Simulation summary

When K1 La1 S2 (R-3m, No. 166) is calculated with DFT (PBEsol), the VRH shear modulus G is 23.89 GPa, the Hill-averaged Young's modulus is 59.89 GPa, the c11 is 84.67 GPa, the c12 is 26.12 GPa and the c13 is 23.42 GPa.

Measurements on unstrained N1 Ti1 (Fm-3m) find a shear modulus of 173 GPa (Brillouin scattering), a Young's modulus of 440 GPa and a Poisson's ratio of 0.19 (polycrystal, 298 K). Measurements on unstrained N1 Ti1 (cubic, Fm-3m) find a C11 of 625 GPa, a C12 of 165 GPa and a C44 of 163 GPa. When N1 Ti1 (Fm-3m, No. 225) (lattice parameters set to TiC values) is calculated with PET-OMAD-S (machine-learned potential), the VRH shear modulus G is 135.2 GPa, the Hill-averaged Young's modulus is 327.3 GPa, the c11 is 408.3 GPa, the c12 is 78.85 GPa, the c44 is 118.4 GPa and the Hill-averaged Poisson ratio is 0.211.

When half-Heusler LiZnP is calculated with DFT (PBEsol), the VRH shear modulus G is 55.00 GPa, the Hill-averaged Young's modulus is 130.9 GPa, the c11 is 135.3 GPa, the c12 is 37.82 GPa and the c44 is 59.61 GPa.

We ran PET-OMAD-S (machine-learned potential) on Ti1 W2 (I4/mmm, No. 139) and found that its VRH shear modulus G is 65.29 GPa, its Hill-averaged Young's modulus is 177.3 GPa, its c11 is 305.6 GPa, its c12 is 168.1 GPa, its c13 is 160.9 GPa and its c33 is 277.6 GPa.

When ordered Cd0.5Hg0.5S (R3m, No. 160) is calculated with PET-OMAD-S (machine-learned potential), the VRH shear modulus G is 15.72 GPa, the Hill-averaged Young's modulus is 43.34 GPa, the c11 is 86.43 GPa, the c12 is 48.91 GPa, the c13 is 43.12 GPa and the c33 is 90.98 GPa.

When Sc2Al5Rh (I4/mmm) is calculated with PET-OMAD-S (machine-learned potential), the VRH shear modulus G is 70.07 GPa, the Hill-averaged Young's modulus is 171.4 GPa, the maximum phonon frequency at Γ (simulation cell) is 366.8 cm-1, the mixing energy relative to ScRh3 and ScAl3 in the Pm-3m structure is -70.73 meV atom⁻¹, the Hill-averaged Poisson ratio is 0.223 and the polycrystalline longitudinal sound velocity is 6.861 km s⁻¹.

We ran PET-OMAD-S (machine-learned potential) on Be2AlRh3 (P-3m1) and found that its VRH shear modulus G is 98.66 GPa, its Hill-averaged Young's modulus is 253.8 GPa, its maximum phonon frequency at Γ (simulation cell) is 399.1 cm-1, its mixing energy relative to BeRh and AlRh in the Pm-3m structure is 6.480 meV atom⁻¹, its Hill-averaged Poisson ratio is 0.286 and its polycrystalline longitudinal sound velocity is 6.198 km s⁻¹.

Experimentally, Nb (Im-3m) has a shear modulus of 39 GPa (bcc), a Young's modulus of 103 GPa (wire), a Poisson's ratio of 0.4 (bcc, 298 K), a longitudinal speed of sound of 5.1 km/s (298 K), a transverse speed of sound of 2092 m/s (293 K) and a Debye temperature of 275 K (compiled low-temperature limit). We ran DFT (PBEsol) on bcc Nb (remark: doubtful) and found that its VRH shear modulus G is 31.66 GPa, its Hill-averaged Young's modulus is 89.82 GPa, its Hill-averaged Poisson ratio is 0.418, its polycrystalline longitudinal sound velocity is 5.061 km s⁻¹, its shear sound speed (polycrystalline) is 1.896 km s⁻¹ and its elastic Debye temperature θ_D is 246.7 K.